Computed values

cubic CrCu3 (space group Pm-3m, No. 221) | hybrid DFT (HSE06) | volume 13 Å³ per atom
triclinic ScIn2AuO6 (space group P-1, No. 2) | DFT (r2SCAN) | volume 12 Å³ per atom
tetragonal CuAgHgSnS4 (space group I-4, No. 82), under biaxial strain of +0.75% in the (001) plane | PET-MAD-S 1.6 (machine-learned potential) | volume 23 Å³ per atom
In4AlPAs4 (space group Imm2), +2% uniaxial strain along [100] | DFT (PBEsol) | volume 27 Å³ per atom
orthorhombic In7N3As3Sb (space group Imm2, No. 44), under uniaxial strain of -0.8% in the [001] direction | DFT (r2SCAN) | volume 23 Å³ per atom
trigonal InAl3As3Bi (space group P3m1, No. 156) | DFT (LDA) | volume 26 Å³ per atom
Hf2TiSiO8 (space group I-4m2) | DFT (PBEsol) | volume 11 Å³ per atom
tetragonal AgGaTe2 (space group I-42d, No. 122) | DFT (r2SCAN) | volume 31 Å³ per atom [experimental value: volume 29.51 Å³/atom (diffraction)]
rhombohedral MgTe (space group R-3m, No. 166) | r²SCAN+D3(BJ) | volume 33 Å³ per atom [experimental value: MgTe (P63mc): volume 32.42 Å³/atom (diffraction)]
Zr2SSe2Te (space group Cm), -1% uniaxial strain along [010] | r²SCAN+D3(BJ) | volume 26 Å³ per atom
triclinic CuAlCOCl4 (space group P-1, No. 2), under uniaxial strain of -0.5% in the [100] direction | r²SCAN+D4 | volume 23 Å³ per atom [experimental value: unstrained CuAlCOCl4 (P-1): volume 24.41 Å³/atom (298 K, diffraction)]
InGa3NP2As (space group Pmm2), -3% biaxial strain in the (001) plane | DFT (PBEsol) | volume 19 Å³ per atom